Simulation summary

| formula | symmetry | case | method | remark | result | experiment |
|---|---|---|---|---|---|---|
| YbMg2SbBi | P3m1, no. 156 | [0001] axis strained by -2.25%, remaining dimensions unchanged | SCAN | - | electron effective mass m* 0.25 m0 | - |
| C | Fd-3m | -1% uniaxial strain along [001] | LCBOP (force field) | - | strain energy per atom 1.868 meV per atom; uniaxial stress (+ tensile, − compressive) -10.55 GPa | - |
| B20 rhodium monogermanide | P213, no. 198 | - | DFT (PBEsol) | - | crystal density 10.13 g/cc; mean NN distance 2.446 Å; a 4.864 Å; mean distance d_avg of the 13 nearest atoms from the Rh site 2.783 Å | a = 4.859 Å (295 K, powder X-ray diffraction); RhGe (Pnma): density = 9.7 g/cm³ (experimental, not X-ray) |
| GeSb2Se4 | - | 2D sheet, uniaxial strain of +2% in the sheet plane, transverse to the shortest primitive vector, no Poisson relaxation | rev-vdW-DF2 | doubtful | work function φ 5.1 eV | - |
| La4LuSc3O12 | P-1 | - | HSE06 hybrid DFT | - | calculated band gap 5.9 eV | - |
| NbWN2Cl2 | Cm, no. 8 | - | vdW-DF | - | electronic DOS in a window of about ±0.2 eV centered on the Fermi energy 0.288 states/eV per atom | - |
| RuBiO3 | Pm-3m | - | LAK | doubtful: it includes the strain energy of another functional's geometry | E_f -0.9 eV/atom | - |
| silver(I) nitrite | Imm2, no. 44 | - | r²SCAN+D3(BJ) | - | harmonic average of the effective mass of holes over crystal directions 1.610 m0 | - |
| MnO | R-3m | - | DFT (PBEsol) | - | crystal density 5.662 g/cc; mean NN distance 2.184 Å; a 3.146 Å; cell parameter along the c axis 7.284 Å; mean distance d_avg of the 6 nearest atoms from the O site 2.184 Å | a = 4.45 Å (NaCl type, rhombohedrally distorted); MnO (manganosite, cubic, Fm-3m): density = 5.37 g/cm³ |
| ordered Ga0.5Al0.5Sb0.25P0.25As0.5 | Aem2, no. 39 | under biaxial strain of -3% in the (010) plane | r2SCAN meta-GGA | doubtful | electron effective mass m* 0.16 m0 | - |
| Ba6TiSiO10 | I-42m | - | DFT (PBE) | doubtful: it includes the strain energy of another functional's geometry | E_f -2.9 eV/atom | - |
| PbAu2O4 | I41/a, no. 88 | - | PW91 | - | E_f -0.5 eV/atom | - |
| orthorhombic tridymite (silicon(IV) oxide) | C2221, no. 20 | [100] axis strained uniaxially by -0.75% | non-SCC DFTB (tight binding) | - | volume per atom 14 Å³/atom | unstrained SiO2 (C2221): volume = 15.08 Å³/atom (diffraction) |
| Sc3Y2N5 | C2/m, no. 12 | - | MACE-MPA-0 (machine-learned potential) | - | E_f -1.8 eV/atom | - |
| Hf2WCrN2 | P4mm, no. 99 | - | DFT (PBE) | - | E_f -1.1 eV/atom | - |
| ordered Sr0.5Ca0.5Zr0.5Ti0.5O3 | I-4, no. 82 | [100] axis strained uniaxially by +2% | DFT-LDA | - | strain energy per atom 3.235 meV per atom; uniaxial stress (+ tensile, − compressive) 4.306 GPa | - |